DFT results

cubic sodium tetraselenoantimonate(001) surface, thickness t = 11.1 Å by r²SCAN+D4 => ionization energy 6.02 eV
AgCuF₄ (space group No. 14), sheet, 2 ML by PBE+D2 => ionization energy 6.91 eV
orthorhombic germanium(II) sulfide (space group No. 62), sheet, 4 ML by HSE06@PBE => ionization energy 5.23 eV; vs lab value: GeS (orthorhombic (GeS-type, Pnma)): ionisation energy 5.7 eV (photoemission)
BaAgAs(11-20) surface (space group No. 194), thickness t = 4.6 Å by GGA-PBEsol => ionization energy 3.44 eV
tellurium(IV) oxide(010) surface (space group No. 19), thickness t = 4.9 Å by HSE06@PBE => ionization energy 6.72 eV
SnBiSbTe₄, sheet by HSE03 (remark: doubtful) => ionization energy 5.09 eV
In₃P₂As(11-20) surface (space group No. 156), thickness t = 8.3 Å by LDA => ionization energy 5.27 eV
ZB gallium monoarsenide(110) surface, thickness t = 12.2 Å by PBEsol+D3(BJ)+SOC => ionization energy 4.92 eV; vs lab value: ionisation energy 5.47 eV (single crystal, (110) face, cleaved surface, photoelectric yield spectra)
KLaC₂O₆(010) surface (space group No. 8), thickness t = 7.8 Å by PBE+D4 => ionization energy 6.36 eV
Li₅NCl₂(11-20) surface (space group No. 166), thickness t = 7.2 Å by GGA-PBEsol => ionization energy 3.53 eV
aluminium antimonide(110) surface (space group No. 216), thickness t = 10.9 Å by r²SCAN => ionization energy 5.09 eV; vs lab value: ionisation energy 5.15 eV (single crystal, (110) face, photoelectric threshold)
In2GaAs3 (space group Imm2), (100) surface, 6.3 Å film by AM05 => ionization energy 4.81 eV